Task: estimate the PBE result for stishovite (SiO₂) (+2.25% [001]/[110] shear strain).
Answer: energy relative to the unstrained cell 2.908 meV/atom and shear stress 5.163 GPa

Q: What does PBEsol give for Pb₂HfRuO₆ (I4/m) ((110) in-plane biaxial strain of +2.4%)?
A: The net magnetic moment is 0.20 μB per atom.

Task: estimate the LDA result for HfZrNi₂Sn₂ (R3m) (+2% uniaxial deformation along [0001]).
Answer: hole mass (harmonic mean over directions) 0.576 m_e, energy relative to the unstrained cell 4.251 meV/atom and uniaxial stress, positive in tension 3.877 GPa

Task: estimate the PBE result for Hf₂Ta₃MoC₆ (Cm).
Answer: formation energy -0.65 eV per atom

Task: estimate the PBEsol result for MgCoTi4O8 (F-43m).
Answer: volume 10.6 Å³ per atom

Task: estimate the PBE result for CsY₂CAs (P4mm) ((001) in-plane biaxial strain of -1%).
Answer: strain normal to the (001) plane 0.613 %

Task: estimate the PBEsol result for KLuS₂ (R3̄m) (at 0.5 gigapascals).
Answer: hole mass (harmonic mean over directions) 0.463 m_e

Q: What does PW91 give for rhombohedral CdTiO₃ ((0001) in-plane biaxial strain of +2%)?
A: The calculated band gap is 3.04 eV.
In the lab, CdTiO3 (R-3) shows a band gap of 3.98 eV (film, 125.07 nm, UV-Vis transmission).

Q: What does r2SCAN+rVV10 give for W₂SnS₆ (P3m1) (+6.75% [11̄00]/[112̄0] shear strain)?
A: The density of states within about 0.2 eV of the Fermi level is 0.053 states/eV per atom.

Q: What does MACE-MPA-0 (machine-learned potential) give for CdZn₂STe₂ (Cm)?
A: The lowest optical phonon at the zone centre (negative if imaginary) is 47.03 cm⁻¹.

Task: estimate the PET-OMAD-S (machine-learned potential) result for InGaSb2 (P3m1) (+1.5% uniaxial strain along [1-100]) (remark: without LO-TO splitting).
Answer: highest zone-center phonon frequency 194 cm⁻¹

Q: What does PBE give for SnSi₇ (Pmm2)?
A: The calculated smallest direct gap is 0.417 eV.

Q: What does PBEsol give for TiMoN2 (P-3m1)?
A: The lowest optical phonon at the zone centre (negative if imaginary) is 233.6 cm⁻¹.

Q: What does PBEsol give for Ca₂GeO₄ (P2₁/c)?
A: The formation energy is -2.61 eV per atom.

Q: What does PBE give for Mn₇FeNi₈ (Fmmm)?
A: The longest distance from Ni to its first shell of neighbours is 3.088 Å.

Q: What does PBE give for CoPtNi2Si4 (Pm) (+0.8% uniaxial strain along [100])?
A: The calculated band gap is 0.00 eV.

Task: estimate the PBE result for hexagonal InN.
Answer: lowest optical phonon at the zone centre (negative if imaginary) 84.19 cm⁻¹

Q: What does PBE give for orthorhombic NiGe (Pnma) ((010) in-plane biaxial strain of +1%)?
A: The longest distance from Ni to its first shell of neighbours is 2.833 Å and the strain normal to the (010) plane is -1.177 %.

Task: estimate the revTPSS result for Ba₂ZrPbO₆ (Fm3̄m).
Answer: volume 15.5 Å³ per atom

Task: estimate the optB88-vdW result for hexagonal BN (+1.5% [112̄0]/[11̄00] shear strain).
Answer: mean electron effective mass 0.55 electron masses

Task: estimate the BLYP result for BaPbTi₂O₆ (Fm3̄m).
Answer: volume 13.3 Å³ per atom

Q: What does LDA give for TiN (Fm3̄m) (in the unit cell of HfN)?
A: The density of states within about 0.2 eV of the Fermi level is 0.517 states/eV per atom and the mean Fermi velocity is 6.028 10⁵ m/s.

Task: estimate the PBEsol result for Ca₂CoAg (P4/mmm) ((001) in-plane biaxial strain of -1%).
Answer: net magnetic moment 0.15 μB per atom

Q: What does r2SCAN give for Ba₃SrHf₂O₈ (Amm2)?
A: The density is 7.186 g/cm³, the mean distance to the nearest neighbour is 2.226 Å, the lattice constant a is 5.848 Å, the lattice constant b is 5.848 Å, the lattice constant c is 13.30 Å and the mean distance from the Hf site to its 6 nearest neighbours is 2.077 Å.

Q: What does LDA give for GaIn₂PAs₂ (I4̄m2) (remark: doubtful: so small a gap may close between the k-points)?
A: The calculated band gap is 0.10 eV.

Q: What does PBE give for TiO2 (P6222)?
A: The volume is 20.2 Å³ per atom.
As measured, TiO2 (P42/mnm) has a volume of 10.41 Å³/atom (diffraction).

Q: What does PBEsol give for KLaRu₂O₆ (P4/mmm)?
A: The volume is 11.9 Å³ per atom.

Task: estimate the r2SCAN result for WO₃ (P4̄2₁m) (+1.5% axial strain along [110] at fixed cross-section).
Answer: lowest optical phonon at the zone centre (negative if imaginary) 33.53 cm⁻¹

Task: estimate the PBEsol result for 33R-SiC (+1.5% uniaxial deformation along [112̄0]).
Answer: volume 10.5 Å³ per atom
In experiments on unstrained SiC (P3m1), the volume is 10.34 Å³/atom (diffraction).

Q: What does PBEsol give for Ta₃VO₁₀ (Amm2) (remark: doubtful)?
A: The mean electron effective mass is 1.32 electron masses.

Q: What does PBEsol give for TiSiC₂ (R3m) (biaxially strained by +1.5% in the (0001) plane, cell otherwise fixed) (remark: without LO-TO splitting)?
A: The highest zone-center phonon frequency is 731 cm⁻¹.

Q: What does revPBE+D3(BJ) give for wurtzite InP (P63mc)?
A: The bulk modulus is 67 GPa.
Experimentally, InP (F-43m) has a bulk modulus of 71 GPa (from measured elastic constants).